## CuAu-ordered In0.5Ga0.5Sb (P-4m2)
PET-OMAD-S+D3(BJ) (machine-learned potential) results
polycrystalline shear modulus in the Voigt-Reuss-Hill approximation: 23.21 GPa
aggregate Young's modulus Y (VRH): 60.36 GPa
elastic stiffness coefficient c11: 88.13 GPa
elastic stiffness coefficient c12: 23.17 GPa
elastic stiffness coefficient c13: 40.06 GPa
elastic stiffness coefficient c33: 70.67 GPa

## hexagonal iron monosilicide (P63/mmc), started as NiAs type
SevenNet-l3i5 (machine-learned potential) results
polycrystalline shear modulus in the Voigt-Reuss-Hill approximation: 82.22 GPa
aggregate Young's modulus Y (VRH): 219.9 GPa
structural energy difference relative to the P213 form: 145.9 meV atom⁻¹
experimental value: FeSi (P213): shear modulus 116.5 GPa (ultrasonic interferometry with synchrotron X-rays), Young's modulus 312 GPa (polycrystal, 273 K, flexural resonance)

## cubic Ag2NiSn (F-43m)
MACE-MPA-0 (machine-learned potential) results
polycrystalline shear modulus in the Voigt-Reuss-Hill approximation: 17.06 GPa
aggregate Young's modulus Y (VRH): 48.38 GPa
elastic stiffness coefficient c11: 105.0 GPa
elastic stiffness coefficient c12: 95.55 GPa
elastic stiffness coefficient c44: 37.19 GPa
Voigt-Reuss-Hill Poisson ratio ν_VRH: 0.418

## hexagonal Na2Be3S4 (P-6m2)
PET-OMat-S (machine-learned potential) results
polycrystalline shear modulus in the Voigt-Reuss-Hill approximation: 18.94 GPa
aggregate Young's modulus Y (VRH): 48.57 GPa
elastic stiffness coefficient c11: 118.6 GPa
elastic stiffness coefficient c12: 39.17 GPa
elastic stiffness coefficient c13: 7.96 GPa
elastic stiffness coefficient c33: 42.31 GPa

## rhombohedral BAlSb2 (R3m)
DFT-PBE results
polycrystalline shear modulus in the Voigt-Reuss-Hill approximation: 40.36 GPa
aggregate Young's modulus Y (VRH): 99.39 GPa
elastic stiffness coefficient c11: 111.0 GPa
elastic stiffness coefficient c12: 30.77 GPa
elastic stiffness coefficient c13: 30.92 GPa
elastic stiffness coefficient c33: 153.7 GPa

## trigonal ordered Al0.5In0.5GaO3 (P-3m1)
SevenNet-l3i5+D3(BJ) (machine-learned potential) results
polycrystalline shear modulus in the Voigt-Reuss-Hill approximation: 68.64 GPa
aggregate Young's modulus Y (VRH): 184.0 GPa
elastic stiffness coefficient c11: 280.8 GPa
elastic stiffness coefficient c12: 193.2 GPa
elastic stiffness coefficient c13: 120.9 GPa
elastic stiffness coefficient c33: 301.2 GPa

## Ni4In5Ga3 (P-43m)
MACE-MPA-0 (machine-learned potential) results
polycrystalline shear modulus in the Voigt-Reuss-Hill approximation: 28.37 GPa
aggregate Young's modulus Y (VRH): 75.78 GPa
elastic stiffness coefficient c11: 120.5 GPa
elastic stiffness coefficient c12: 54.88 GPa
elastic stiffness coefficient c44: 25.76 GPa
Voigt-Reuss-Hill Poisson ratio ν_VRH: 0.335

## orthorhombic TaMnFe (Amm2)
PET-OMat-S (machine-learned potential) results
polycrystalline shear modulus in the Voigt-Reuss-Hill approximation: 80.02 GPa
aggregate Young's modulus Y (VRH): 212.1 GPa
Voigt-Reuss-Hill Poisson ratio ν_VRH: 0.326
polycrystalline longitudinal sound velocity: 4.967 km s⁻¹
S-wave velocity of the polycrystalline material: 2.526 km s⁻¹
Debye temperature (elastic): 359.6 K

## Ag3CuBr4 (R-3m)
GFN1-xTB (tight binding) results
polycrystalline shear modulus in the Voigt-Reuss-Hill approximation: 11.61 GPa
aggregate Young's modulus Y (VRH): 32.65 GPa
elastic stiffness coefficient c11: 70.34 GPa
elastic stiffness coefficient c12: 45.52 GPa
elastic stiffness coefficient c13: 54.65 GPa

## trigonal Mg2ZnS3 (P3m1)
MACE-MPA-0 (machine-learned potential) results
polycrystalline shear modulus in the Voigt-Reuss-Hill approximation: 22.25 GPa
aggregate Young's modulus Y (VRH): 59.37 GPa
elastic stiffness coefficient c11: 95.97 GPa
elastic stiffness coefficient c12: 44.41 GPa
elastic stiffness coefficient c13: 37.51 GPa
elastic stiffness coefficient c33: 105.4 GPa

## cubic lithium iodide
DFT-PBEsol results
polycrystalline shear modulus in the Voigt-Reuss-Hill approximation: 14.97 GPa
aggregate Young's modulus Y (VRH): 36.79 GPa
elastic stiffness coefficient c11: 42.44 GPa
elastic stiffness coefficient c12: 12.67 GPa
elastic stiffness coefficient c44: 15.03 GPa
experimental value: shear modulus 10.89 GPa (NaCl structure, polycrystal, 298 K, Voigt-Reuss-Hill average of single-crystal constants, from single-crystal elastic constants), Young's modulus 27.45 GPa (NaCl structure, polycrystal, 298 K, Voigt-Reuss-Hill average of single-crystal constants, from single-crystal elastic constants), C11 28.5 GPa (NaCl type, 298 K, adiabatic), C12 14 GPa (single crystal, 298 K), C44 13.5 GPa (rock salt, single crystal)

## orthorhombic ordered Sn0.3Ge0.3Si0.4 (Imm2)
PET-OMAD-S (machine-learned potential) results
polycrystalline shear modulus in the Voigt-Reuss-Hill approximation: 32.37 GPa
aggregate Young's modulus Y (VRH): 82.73 GPa

## wurtzite zinc telluride (P63mc)
DFT-PBEsol results
polycrystalline shear modulus in the Voigt-Reuss-Hill approximation: 23.57 GPa
aggregate Young's modulus Y (VRH): 61.40 GPa
elastic stiffness coefficient c11: 85.87 GPa
elastic stiffness coefficient c12: 39.09 GPa
elastic stiffness coefficient c13: 28.77 GPa
experimental value: ZnTe (F-43m): shear modulus 23.5 GPa, Young's modulus 61.1 GPa

## monoclinic silicon (C2/m)
DFT (LDA) results
polycrystalline shear modulus in the Voigt-Reuss-Hill approximation: 56.39 GPa
aggregate Young's modulus Y (VRH): 139.4 GPa
Voigt-Reuss-Hill Poisson ratio ν_VRH: 0.236
Vickers hardness predicted by an empirical model: 8.514 GPa
polycrystalline longitudinal sound velocity: 8.434 km s⁻¹
experimental value: Si (Fd-3m): shear modulus 66.7 GPa (298 K, Voigt-Reuss-Hill average), Poisson's ratio 0.22 (298 K), microindentation hardness 1150 kgf/mm², or 11.28 GPa, longitudinal speed of sound 8.43 km/s (approximate, anisotropic); Si (phase not stated): Young's modulus 160 GPa (membrane material)

## rhombohedral MnFeCo3Pd3 (R-3m)
PET-OMat-S (machine-learned potential) results
polycrystalline shear modulus in the Voigt-Reuss-Hill approximation: 70.98 GPa
aggregate Young's modulus Y (VRH): 185.5 GPa
elastic stiffness coefficient c11: 279.2 GPa
elastic stiffness coefficient c12: 116.7 GPa
elastic stiffness coefficient c13: 85.36 GPa
elastic stiffness coefficient c33: 307.8 GPa

## cubic Pd2AgBi (Fm-3m)
PET-OMAD-S (machine-learned potential) results
polycrystalline shear modulus in the Voigt-Reuss-Hill approximation: 22.56 GPa
aggregate Young's modulus Y (VRH): 63.81 GPa
elastic stiffness coefficient c11: 132.0 GPa
elastic stiffness coefficient c12: 120.1 GPa
elastic stiffness coefficient c44: 50.12 GPa
Voigt-Reuss-Hill Poisson ratio ν_VRH: 0.414